{"compound": "FePb₄S₁₄Sb₆", "space_group": "#14", "method": "RPBE", "remark": "it relaxed far from the starting structure", "E_f [eV atom⁻¹]": -0.3}
{"compound": "AsISe", "space_group": "#14", "method": "DFT-PBEsol", "volume [Å^3/atom]": 30, "experimental value": "volume = 30.09 Å³/atom (diffraction)"}
{"compound": "fluorite-type strontium chloride", "method": "r²SCAN+rVV10", "cell parameter a [Å]": 6.950, "experimental value": "a = 6.98 Å (C1 (fluorite or antifluorite type))"}
{"compound": "eta-Ni₃Ti", "method": "revPBE+D3", "compression modulus [GPa]": 219}
{"compound": "Ba2Cu3O4Cl2", "space_group": "I4/mmm", "method": "r²SCAN0", "E_f [eV atom⁻¹]": -1.9}
{"compound": "Sn4As3", "space_group": "R-3m", "method": "r²SCAN+D4", "cell parameter a [Å]": 4.093, "cell parameter along the c axis [Å]": 36.153, "experimental value": "a = 4.09, c = 36.06 Å (laitakarite type)"}
{"compound": "rock-salt strontium sulfide", "space_group": "#225", "system": "geometry optimized at the r²SCAN+rVV10 level", "method": "DFT-HSE06", "computed E_g [eV]": 3.4, "experimental value": "band gap = 4.1 eV"}
{"compound": "stibnite Sb2S3", "space_group": "Pnma", "method": "DFT (LDA)", "cell parameter a [Å]": 11.032, "lattice constant b [Å]": 3.811, "cell parameter along the c axis [Å]": 10.801, "experimental value": "a = 11.282, b = 3.83, c = 11.225 Å (diffraction, on the paper's own axes)"}
{"compound": "enargite-type copper thiophosphate", "method": "optB88-vdW", "E_f [eV atom⁻¹]": -0.3}
{"compound": "beta-K2SO4-type thallium selenate", "method": "DFT-HSE06", "remark": "it relaxed far from the starting structure", "cell parameter a [Å]": 8.213, "lattice constant b [Å]": 5.929, "cell parameter along the c axis [Å]": 11.656, "experimental value": "a = 7.927, b = 6.086, c = 10.934 Å (291 K, diffraction, on the paper's own axes)"}
{"compound": "C15 Co₂Nb", "method": "RPBE", "spin contribution to the Nb magnetic moment [μ_B]": 0.05, "spin contribution to the Co magnetic moment [μ_B]": 0.38}
{"compound": "N₈Si₅Sr₂", "space_group": "#31", "method": "BEEF-vdW", "cell parameter a [Å]": 5.747, "lattice constant b [Å]": 6.864, "cell parameter along the c axis [Å]": 9.398}
{"compound": "B2 MgY", "space_group": "#221", "method": "HSEsol", "E_f [eV atom⁻¹]": -0.1, "experimental value": "formation enthalpy = -25.2 kJ/mol (powder)"}
{"compound": "perovskite sodium magnesium fluoride", "space_group": "#62", "method": "DFT-PBEsol", "c33 [GPa]": 120, "c44 [GPa]": 38.8, "c66 [GPa]": 43.6}
{"compound": "Sr-122", "space_group": "#139", "method": "revPBE+D3", "volume [Å^3/atom]": 18, "experimental value": "volume = 19.04 Å³/atom (diffraction)"}
{"compound": "AgGdGe", "space_group": "#189", "method": "HSE06+D3", "volume [Å^3/atom]": 20, "experimental value": "volume = 20.92 Å³/atom (diffraction)"}
{"compound": "CsCl-type thallium bromide", "space_group": "#221", "method": "vdW-DF3-opt2", "longitudinal sound speed [km s⁻¹]": 2.31, "transverse acoustic velocity [km s⁻¹]": 1.21, "Debye temperature [K]": 129, "experimental value": "longitudinal speed of sound = 2.139 km/s (CsCl type, single crystal, 300 K, Hill average of single-crystal constants, ultrasonic pulse), transverse speed of sound = 1.096 km/s (CsCl type, single crystal, 298 K, Hill average of single-crystal constants, ultrasonic pulse), Debye temperature = 114.5 K (CsCl type, single crystal, 300 K, from elastic constants, Hill average of single-crystal constants, ultrasonic pulse)"}
{"compound": "tetragonal diiron boride", "method": "DFT-PBEsol", "volume [Å^3/atom]": 9, "experimental value": "volume = 9.24 Å³/atom (diffraction)"}
{"compound": "cobalt carbonate", "space_group": "#167", "method": "HSEsol", "volume [Å^3/atom]": 9, "experimental value": "volume = 9.39 Å³/atom (diffraction)"}
{"compound": "rock-salt AgF", "space_group": "Fm-3m", "method": "PET-OMATPES (a learned potential that was trained on r²SCAN), at its own relaxed structure and not DFT's", "E_f [eV atom⁻¹]": -1.1, "experimental value": "formation enthalpy = -48.5 kcal/mol (NaCl type, 298 K)"}
{"compound": "Cl₇Nb₃Se₅", "space_group": "#11", "method": "RPBE", "remark": "it relaxed far from the starting structure", "E_f [eV atom⁻¹]": -1.0}
{"compound": "cubic BaTiO3", "space_group": "Pm-3m", "method": "HSEsol", "c33 [GPa]": 348, "c44 [GPa]": 143, "c66 [GPa]": 143, "experimental value": "C44 = 119 GPa (cubic)"}
{"compound": "cubic pyrochlore Cd₂O₇Re₂", "method": "vdW-DF2", "remark": "in its own antiferromagnetic order", "magnetization M [μB/atom]": 0.0}
{"compound": "CeP₁₂Ru₄", "space_group": "#204", "method": "BLYP", "computed minimum direct energy gap [eV]": 0.16, "experimental value": "optical gap = 0.2 eV (filled skutterudite, optical)"}